Simulation summary

Measurements on Au1 Bi1 Sr1 (P63/mmc) find a volume of 28.80 Å³/atom (diffraction). DFT-r2SCAN gives rhombohedral Au1 Bi1 Sr1 (No. 160) a volume per atom of 31 Å³ per atom.
DFT-r2SCAN predicts that orthorhombic Ge1 Si5 Sn2 (No. 38) has a volume per atom of 24 Å³ per atom.
Experiment gives BaNbO3 (Pm-3m) at ambient pressure a volume of 13.18 Å³/atom (diffraction). DFT-r2SCAN gives cubic BaNbO3 (at 6 GPa) a volume per atom of 13 Å³ per atom.
DFT-r2SCAN gives AgNaIn2Se4 (I-42m) a volume per atom of 29 Å³ per atom.
PET-MAD-S 1.6 (machine-learned potential) gives orthorhombic Cd1 Hg3 S2 Se2 (No. 35) a volume per atom of 28 Å³ per atom.
rev-vdW-DF2 gives monoclinic S2 Sb1 (No. 12) (biaxially strained by +1.5% in the (001) plane) a volume per atom of 24 Å³ per atom.
DFT-r2SCAN gives CdSr4O5 (C2/m) a volume per atom of 16 Å³ per atom.
Measurements on C6H10O3 (P32) at ambient pressure find a volume of 8.81 Å³/atom (180 K, diffraction). SCAN+rVV10 gives trigonal C6H10O3 (No. 145) (at 4 GPa) a volume per atom of 7 Å³ per atom.
Stillinger-Weber (force field) predicts that Cd4ZnSe3STe (C2) (C2 order with 40% unlike pairs) has a volume per atom of 27 Å³ per atom.
SevenNet-l3i5 (machine-learned potential) predicts that cubic In3 Mg1 (No. 221) has a volume per atom of 25 Å³ per atom.
Experiment gives InSb (F-43m) at ambient pressure a volume of 34.12 Å³/atom (diffraction). MACE-MPA-0 (machine-learned potential) gives hexagonal indium antimonide (InSb) (No. 194) (at 1 GPa) a volume per atom of 28 Å³ per atom.
SevenNet-l3i5 (machine-learned potential) predicts that tetragonal Ag1 Ni1 (No. 123) has a volume per atom of 14 Å³ per atom.
rVV10 gives monoclinic C3H3BrN2O3 (No. 11) (at 4 GPa) a volume per atom of 10 Å³ per atom.
DFT-HSE06 gives Pt16ZrBi (C2/m) a volume per atom of 16 Å³ per atom.
DFT-r2SCAN gives Cs3RhF6 (C2/m) (-1% uniaxial strain along [010]) a volume per atom of 21 Å³ per atom.
DFT-r2SCAN predicts that Mg4IrPdIn2 (P-6m2) has a volume per atom of 20 Å³ per atom.